NaLi2FeO3 (space group P42/mnm) by PBE+U => a 9.167 angstrom, c-axis lattice parameter 3.881 angstrom
YLuO3 (yttrium lutetium oxide) (space group P3m1, #156) by DFT (PBE) => wavenumber of the lowest-lying optical phonon at the Brillouin zone centre (negative if imaginary) 116.6 1/cm, mean electronic dielectric constant ε∞ 4.360, static refractive index n(0) averaged over directions 2.088, birefringence (ne − no) -0.043
Sn3CdO4 (tin cadmium oxide) (space group Cm, #8), on the lattice of Sn3GeO4 by DFT-LDA => calculated band-gap energy 0.57 eV
ScPdSb (scandium palladium antimonide) (space group F-43m, #216), on the lattice of ScNiSb by DFT (PBE) => bulk modulus B0 175 GPa
RbLuSe2 (rubidium lutetium selenide) (space group R-3m, #166), +2.25% shear strain between [11-20] and [1-100] by PW91 => energy difference ΔE with respect to the unstrained lattice 1.239 meV/atom, shear stress 0.605 GPa
BiSbSTe2 (space group R3m, #160), -2% biaxial strain in the (0001) plane by PET-MAD-S 1.6+D3(BJ) (machine-learned potential) => V/N 29.9 Å^3/atom
ordered In0.5Ga0.5S0.25Se0.75 (space group P3m1, #156), -2.4% biaxial strain in the (0001) plane by HSE06@PBE => calculated direct gap Eg,dir 1.744 eV
W3SnS6Se2 (space group Pm) by PBE+D3(BJ) => formation energy per atom -0.53 eV per atom
ordered W0.5Mo0.5SSe (space group P-6m2, #187), -4.5% biaxial strain in the (0001) plane by HSE06@PBE => calculated band-gap energy 1.25 eV; vs measured: W0.5Mo0.5SSe (alloy, P63/mmc): optical gap = 1.74 eV (nanostructure, UV-Vis absorbance)
AlPS2Te2 (space group C2, #5) by GW (G₀W₀@PBE) => calculated direct gap Eg,dir 1.406 eV
CoAu2AgSn4 intermetallic (space group P2/m, #10) by MACE-MPA-0 (machine-learned potential) => G_VRH 23.63 GPa, polycrystalline Young's modulus (Hill) 64.08 GPa, Poisson's ratio νH in the Hill approximation 0.356, polycrystalline longitudinal elastic wave velocity vl 3.283 km s⁻¹, shear sound speed (polycrystalline) 1.552 km s⁻¹, Debye temperature from elastic constants 185.8 K
Na2H4NiSe2O10 (space group P-1) by DFT (PBE) => longest Se bond length in the first coordination shell 1.702 angstrom
CdNiCl4 (space group C2/m) by rVV10 (remark: doubtful) => electron effective mass m* 3.04 mₑ
LiLu4AlS8 (lithium lutetium aluminum sulfide) (space group F-43m, #216) by LAK => calculated band-gap energy 2.03 eV
ordered Ge0.4Si0.6 (space group C2/m, #12), -1.2% biaxial strain in the (001) plane by Tersoff (force field) => energy difference ΔE with respect to the unstrained lattice 3.057 meV/atom, mean in-plane normal stress in the tension-positive convention -1.957 GPa
Mg2ZnO3 (magnesium zinc oxide) (space group P-3m1, #164), +2% uniaxial strain along [0001] by GW (G₀W₀@PBE) => calculated band-gap energy 4.67 eV
ordered Ga1.5Al0.5BP3 (space group Cm, #8) by PET-MAD-S 1.6 (machine-learned potential) => formation energy per atom -0.37 eV per atom
Nb3W3Co6Ag intermetallic (space group Cm, #8), +2.25% shear strain between [010] and [001] by PET-MAD-S 1.6 (machine-learned potential) => energy difference ΔE with respect to the unstrained lattice 1.847 meV/atom, shear stress 1.913 GPa
CrMoN2 (chromium molybdenum nitride) (space group Cm, #8), +2.4% biaxial strain in the (100) plane, other dimensions held by DFT-LDA (remark: doubtful: the cells may differ in a second way, such as a distortion that only some of them made, so their differences needn't come from the stated change) => average DOS within approximately ±0.4 eV of the Fermi level 0.552 states/eV per atom
FeTaS4 (space group P-6m2), +3% biaxial strain in the (0001) plane by DFT (PBE) => average DOS within approximately ±0.2 eV of the Fermi level 0.681 states/eV per atom, spin polarisation of the electronic states near the Fermi level -20.48 %, maximum local spin moment 1.557 μB
WNbS2Se2 (space group P3m1, #156), +1.6% biaxial strain in the (0001) plane by PBE+D3(BJ) => a 3.340 angstrom, c-axis lattice parameter 12.29 angstrom, density ρ 6.977 g/cm^3, average nearest-neighbor distance ⟨dNN⟩ 2.490 angstrom, shortest bond length from W to its first coordination sphere 2.438 angstrom, longest W bond length in the first coordination shell 2.557 angstrom
Pd3Bi2Se2 (palladium bismuth selenide) (space group C2/m, #12), +3% biaxial strain in the (010) plane by AM05 => average DOS within approximately ±0.4 eV of the Fermi level 0.328 states/eV per atom
Pb2RuTiO6 (lead ruthenium titanium oxide) (space group I4/m, #87) by DFT (PBEsol) => magnetization M 0.20 μB/atom
VCo2NiSi2 (space group Pmc21), +2.4% biaxial strain in the (001) plane by DFT (PBE) => V/N 12.0 Å^3/atom